As measured, LiCl (Fm-3m) has a cohesive energy of 162.6 kcal/mol (298 K). r2SCAN gives rock-salt LiCl (Fm-3m) a cohesive energy of 3.50 eV per atom.

BLYP gives alpha-Cs3Sb2Cl9 (P321) a formation energy of -1.48 eV/atom.

Experimentally, SrH2 (Pnma) has a volume of 14.93 Å³/atom (293 K, diffraction). PET-MAD (a learned potential that was trained on r2SCAN), at its own relaxed structure and not DFT's predicts that cotunnite-type SrH2 has a volume of 14.9 Å³/atom.

In the lab, TiNiSb (F-43m) shows a = 5.878 Å (diffraction). LAK predicts that TiNiSb (F-43m) has a lattice constant a of 6.004 Å.

In experiments on ZrSiO4 (I41/amd), the formation enthalpy is -1990 kJ/mol (tetragonal). r2SCAN predicts that zircon (ZrSiO4) has a formation energy of -3.44 eV/atom.

As measured, YCu (Pm-3m) has a formation enthalpy of -39 kJ/mol. LAK predicts that YCu (Pm-3m) has a formation energy of -0.19 eV/atom.

As measured, RbCl (Fm-3m) has a longitudinal speed of sound of 3.07 km/s (298 K), a transverse speed of sound of 1.658 km/s (rock salt, 298 K, Hill average of single-crystal elastic constants, ultrasonic pulse) and a Debye temperature of 169 K (NaCl structure, 298 K, from elastic constants). MS2 gives rock-salt RbCl (Fm-3m) a longitudinal speed of sound of 3.15 km/s, a transverse speed of sound of 1.74 km/s and a Debye temperature of 169 K.

Experiment gives CeMoO4Cl (Pc) a volume of 15.71 Å³/atom (297 K, diffraction). B3LYP gives CeMoO4Cl (Pc) a volume of 16.5 Å³/atom.

When Mg2Sn (Fm-3m) is measured, the shear modulus is 34.2 GPa (single crystal, isotropic average of measured single-crystal elastic constants), the C11 is 82 GPa and the C12 is 20.8 GPa. SCAN predicts that cubic Mg2Sn has an isotropic shear modulus of 36.1 GPa, an isotropic Young's modulus of 86.1 GPa, an isotropic Poisson's ratio of 0.192, an elastic constant C11 of 88.3 GPa, an elastic constant C12 of 25.8 GPa and an elastic constant C13 of 25.8 GPa.

r2SCAN+D4 gives ZnWO4 (P2/c) (remark: the highest of several in any direction) a LO phonon at Γ of 901 cm⁻¹.

SCAN predicts that perovskite BaSnO3 has an elastic constant C33 of 294 GPa, an elastic constant C44 of 102 GPa and an elastic constant C66 of 102 GPa.

r2SCAN+rVV10 predicts that CuAl2-type Zr2Ni has a magnetic moment of 0.00 μB/atom.

Experiment gives CrF3 (R-3c) a = 4.98, c = 13.22 Å (trigonal). BLYP gives CrF3 (R-3c) a lattice constant a of 5.221 Å and a lattice constant c of 13.373 Å.

BEEF-vdW predicts that DyCuGe (P63mc) has a formation energy of -0.67 eV/atom.

Measurements on Ti3SiC2 (P63/mmc) find a shear modulus of 143.8 GPa (polycrystal, 298 K, resonant ultrasound spectroscopy), a Young's modulus of 320 GPa (312 MAX phase, ceramic, approximate) and a Poisson's ratio of 0.2 (polycrystal). RPBE predicts that Ti3SiC2 (P63/mmc) has an isotropic shear modulus of 134 GPa, an isotropic Young's modulus of 320 GPa, an isotropic Poisson's ratio of 0.196, an elastic constant C11 of 348 GPa, an elastic constant C12 of 84.8 GPa and an elastic constant C13 of 93.8 GPa.

r2SCAN+D3 predicts that zircon-type YbVO4 has a formation energy of -3.09 eV/atom.

When Ni2MnSn (Fm-3m) is measured, a = 6.05 Å (L2_1 Heusler, 300 K, powder XRD). r2SCAN gives Heusler Ni2MnSn (Fm-3m) a lattice constant a of 6.027 Å.

PBE0 gives LiNO3 (R-3c) a calculated band gap of 6.03 eV.

SCAN gives LiSrAl3N4 (P-1) a volume of 11.4 Å³/atom.

Experimentally, CuInTe2 (I-42d) has a band gap of 0.95 eV (chalcopyrite, 298 K). mTASK predicts that CuInTe2 (I-42d) (on the r2SCAN+rVV10 structure) has a calculated band gap of 1.06 eV.

Experimentally, LaS (Fm-3m) has a formation enthalpy of -109 kcal/mol (298 K). rev-vdW-DF2 predicts that rock-salt LaS (Fm-3m) has a formation energy of -2.28 eV/atom.

r2SCAN+D3 gives C15 LuFe2 (Fd-3m) a volume of 15.4 Å³/atom.

B3LYP gives SmNbO4 (C2/c) a volume of 13.5 Å³/atom.

optB86b-vdW predicts that KYbSiS4 (P21) has a spin moment of Yb of 0.55 μB.

When YN (Fm-3m) is measured, the band gap is 1.5 eV. DD-r2SCANH with spin-orbit coupling gives rock-salt YN (Fm-3m) (on the r2SCAN structure) a calculated band gap of 1.15 eV.

Measurements on PbSe (Fm-3m) find an electronic permittivity of 24 (cubic). PBE0 predicts that clausthalite (PbSe) has an electronic permittivity of 15.5.

PBE0 gives CaTiSiO5 (C2/c) an elastic constant C33 of 263 GPa, an elastic constant C44 of 58.5 GPa and an elastic constant C66 of 77.1 GPa.

revPBE gives diopside (CaMgSi2O6) (C2/c) an electronic permittivity of 2.96.

Experiment gives TlAsS2 (P21/c) a band gap of 2.25 eV (lorandite, single crystal, polarized optical spectroscopy). HISS predicts that lorandite (TlAsS2) (on the r2SCAN+rVV10 structure) has a calculated band gap of 2.40 eV.

In the lab, HoPO4 (I41/amd) shows a highest zone-centre phonon of 1057 cm⁻¹ (Raman). PBE+D3 predicts that HoPO4 (I41/amd) (remark: without LO-TO splitting) has a highest zone-center phonon of 1031 cm-1.

MS2 predicts that FePS3 (C2/m) has a magnetic moment of 0.00 μB/atom.

Experimentally, EuAuSb (P63/mmc) has a = 4.669, c = 8.486 Å (Ni2In type, powder, X-ray diffraction). BLYP predicts that EuAuSb (P63/mmc) has a lattice constant a of 4.834 Å and a lattice constant c of 8.763 Å.